## half-Heusler HfRhSb (F-43m)
r²SCAN results
net magnetic moment μ: 0.00 μ_B/atom

## Sr5Ga5Si3H2 (R3m)
anisotropic Eliashberg theory in r2SCAN results
Tc (anisotropic Eliashberg, r2SCAN): 5.0 K

## L12 YPt3 (Pm-3m)
r2SCAN+rVV10 results
mean atomic volume: 17.0 Å^3/atom
lab value: volume = 16.93 Å³/atom (diffraction)

## YSeCl (Pmmn), gap: HSE06, wavelength: 589, thickness: 500
r2SCAN+D4 results
calculated Kane energy at the minimum direct band gap: 0.00 eV

## RbSbF6 (R-3)
r²SCAN results
remark: without LO-TO splitting
top zone-centre optical mode: 638 cm-1

## HfSnO4 (P2_12_12)
r²SCAN results
ΔEf: -2.80 eV per atom

## RbBiO2 (C2/c)
r²SCAN results
mean atomic volume: 21.5 Å^3/atom

## ZrCuSiAs-type LaZnAsO
HSE06 results
mean atomic volume: 19.1 Å^3/atom

## tetragonal Ba2YCu3O6 (P4/mmm)
r2SCAN+rVV10 results
net magnetic moment μ: 0.00 μ_B/atom

## ThCSb (P4/nmm)
r2SCAN+rVV10 results
mean atomic volume: 24.7 Å^3/atom

## R-Nb2O5 (C2/m)
r2SCAN with independent particles and HSE06's gap, at 589 nm results
refractive-index anisotropy Δn at 589 nm (when below the direct energy gap): 0.202
refractive index at 589 nm (for photon energies below the direct gap): 2.18

## c-sodium tetraselenophosphate
r²SCAN results
mean atomic volume: 24.4 Å^3/atom

## Na2BaUOS4 (Pm)
r²SCAN results
calculated band gap: 0.64 eV

## RbBe2F5 (C2)
r²SCAN results
calculated direct gap Eg^dir: 8.05 eV

## MgPdAg (P4mm)
phonons alone in PBEsol, at 300 K results
300 K mean free path of conduction electrons: 31.6 nm

## LuAlN2 (P3m1)
r2SCAN+rVV10 results
calculated direct gap Eg^dir: 3.40 eV

## K2SCl6 (Fm-3m)
r²SCAN results
net magnetic moment μ: 0.00 μ_B/atom

## AgH3F4 (C2/m)
r2SCAN+D4 results
mean atomic volume: 12.2 Å^3/atom

## beryllium metaphosphate (BeP2O6) (P4_32_12)
r2SCAN+rVV10 results
remark: without LO-TO splitting
top zone-centre optical mode: 1404 cm-1

## KCaTaS4 (Pnma)
HSE06 results
calculated direct gap Eg^dir: 3.54 eV

## alpha-PdCl2 (Pnnm), temperature: 600, doping: 21
r²SCAN results
conductivity effective mass m*c at 600 K for an electron concentration of 10²¹ cm⁻³: 1.86 m₀
electron complexity factor at 600 K and n = 10²¹ cm⁻³: 6.2
maximum n-type power factor along the best axis at 600 K (τ = 10 fs): 222.2 μW/(cm K²)
hole conductivity effective mass at p = 10²¹ cm⁻³ and 600 K: 1.91 m₀
p-type Fermi surface complexity factor Nv*K* (10²¹ cm⁻³, 600 K): 0.9
doping-optimized p-type power factor along the most favorable axis at 600 K for a 10 fs scattering time: 19.9 μW/(cm K²)

## LiMg4Sb3 (R-3m)
r2SCAN+rVV10 results
electron effective mass m*: 0.29 m₀

## HfF4 (P42/m)
r²SCAN results
net magnetic moment μ: 0.00 μ_B/atom

## calcium carbonate (CaCO3) (P2_1)
r²SCAN results
remark: without LO-TO splitting
top zone-centre optical mode: 1498 cm-1
lab value: CaCO3 (Pnma): highest zone-centre phonon = 1575 cm⁻¹ (298 K, Raman spectroscopy)